| Compound | Symmetry | System | lab value | Functional | Remark | Result |
|---|---|---|---|---|---|---|
| Au₂Tl₂Se₃S | Amm2 | ε_[010] = +2.4%, uniaxial | - | DFT-HSE06 | doubtful | calculated band gap 0.4 eV |
| Sn2Pb3Si3 | Cmm2 | +1% biaxial strain in the (001) plane, other dimensions held | - | DFT-PBEsol | - | density of states within about 0.2 eV of the Fermi level 0.186 states/eV per atom; energy relative to the unstrained cell 1.835 meV/atom; mean in-plane stress, positive in tension 0.958 GPa |
| TaTl₃Te₄ | I4̄3m | - | - | DFT-PBEsol | - | shear modulus (Hill average) 5.85 GPa; Young's modulus (Hill average) 16.09 GPa; elastic constant C11 38.95 GPa; elastic constant C12 13.02 GPa; elastic constant C44 3.20 GPa |
| Ag3CuPd2Sn2 | Amm2 | - | - | SevenNet-0 (machine-learned potential) | - | lowest optical phonon at the zone centre (negative if imaginary) 44.49 cm⁻¹ |
| Mg5ZnO6 | P-4m2 | - | - | DFT-r2SCAN | - | calculated smallest direct gap 2.872 eV |
| SO2 | P42/mbc | - | - | rVV10 | - | calculated smallest direct gap 4.179 eV |
| AlHfC₂ | P4/mmm | - | - | DFT (LDA) | - | lowest optical phonon at the zone centre (negative if imaginary) 152.2 cm⁻¹ |
| TiLiRbF₆ | P312 | - | - | evGW@r²SCAN | - | calculated smallest direct gap 11.94 eV |
| Cd₃Mg₂Se₂Te₃ | Imm2 | at 8 gigapascals | - | DFT-PBEsol | - | calculated band gap 1.4 eV |
| SC16 GaAs | - | - | GaAs (F-43m): volume 22.59 Å³/atom (diffraction) | PBEsol+D3(BJ) | - | volume 20 Å³ per atom |
| BiCdCs | P4/nmm | shear strain of +3.6% between the [100] and [001] directions | - | DFT-PBEsol | - | calculated band gap 0.0 eV |
| AlSc₅N₆ | Pmmm | - | - | DFT-r2SCAN | - | energy of formation -2.0 eV per atom |
| Mg₃Rb₂SiAs₄ | C222 | - | - | DFT-r2SCAN | - | static permittivity 12 |
| anticotunnite Li₂O | - | ε_[010] = -0.5%, uniaxial | unstrained Li2O (Fm-3m): static permittivity 8.1 (single crystal, 298 K) | DFT-r2SCAN | - | static permittivity 13 |
| HfCo3Al2 | P4/mmm | - | - | DFT-r2SCAN | without LO-TO splitting | top optical phonon 393 cm⁻¹ |
| Al₂RhRu₂Ta | P4mm | - | - | DFT-r2SCAN | - | density 10.49 g/cm³; mean distance to the nearest neighbour 2.614 Å; lattice constant a 3.085 Å; lattice constant c 8.982 Å; mean distance from the Ta site to its 14 nearest neighbours 2.849 Å |
| PtRh₂Ru | I4̄m2 | ε_[001] = +0.5%, uniaxial | - | DFT-PBEsol | - | lowest optical phonon at the zone centre (negative if imaginary) 163.4 cm⁻¹ |
| Ag2CdGeTe4 | I-42m | - | - | DFT-r2SCAN | - | lowest optical phonon at the zone centre (negative if imaginary) 27.38 cm⁻¹ |
| L12 FeNi₃ | - | - | - | DFT (LDA) | - | energy of formation -0.1 eV per atom |
| LaCa₂O₃ | P3̄m1 | - | - | DFT-PBEsol | - | elastic constant C33 217.8 GPa; elastic constant C44 81.43 GPa; Poisson's ratio (Hill average) 0.243; longitudinal speed of sound in a polycrystal 6.551 km/s; transverse speed of sound in a polycrystal 3.815 km/s; elastic Debye temperature 516.3 K |
| Cd3Pt6CoNi2 | C2/m | - | - | DFT (LDA) | doubtful: it includes the strain energy of another functional's geometry | energy of formation -0.1 eV per atom |
| Zn₃BeSe₃Te | Pmm2 | - | - | DFT-PBEsol | without LO-TO splitting | top optical phonon 485 cm⁻¹ |
| TaCuNi | P63/mmc | on the lattice of TaIrNi | - | LAK | - | net moment 0.0 μB per atom |
| PtPd₄ | Fmmm | - | - | DFT-PBEsol | - | lattice constant a 3.890 Å; lattice constant b 3.886 Å; lattice constant c 19.35 Å; density 14.10 g/cm³; mean distance to the nearest neighbour 2.740 Å; mean distance from Pt to its 12 nearest neighbours 2.747 Å |
| cubic SnO₂ | Pa3̄ | - | SnO2 (P42/mnm): volume 11.92 Å³/atom (diffraction) | DFT-PBEsol | - | volume 11 Å³ per atom |
| In₂NP | P3m1 | - | - | DFT-HSE06 | - | volume 20 Å³ per atom |
| Ti₂CCl₂ MXene | - | - | - | TM | - | density of states within about 0.2 eV of the Fermi level 0.330 states/eV per atom |
| TlAgGeCl₆ | P312 | - | - | TASK | - | mean electron mass 1.48 electron masses |
| ZnO | P42/mnm | +1.6% uniaxial strain along [001] | unstrained ZnO (P63mc): band gap 3.35 eV (300 K) | DFT-PBEsol | - | calculated smallest direct gap 0.776 eV |
| HfSe | F4̄3m | - | - | MS-PBEl | - | energy of formation -0.3 eV per atom |
| ZnCuIr₂ | P4mm | - | - | DFT-PBEsol | - | elastic constant C13 179.6 GPa; elastic constant C33 229.0 GPa; elastic constant C44 118.7 GPa; Poisson's ratio (Hill average) 0.301; longitudinal speed of sound in a polycrystal 4.703 km/s; transverse speed of sound in a polycrystal 2.508 km/s |
| tetradymite (Bi2Te2S) | R-3m | +2.4% shear strain between [11-20] and [0001] | - | rVV10 | - | lowest optical phonon at the zone centre (negative if imaginary) 34.06 cm⁻¹ |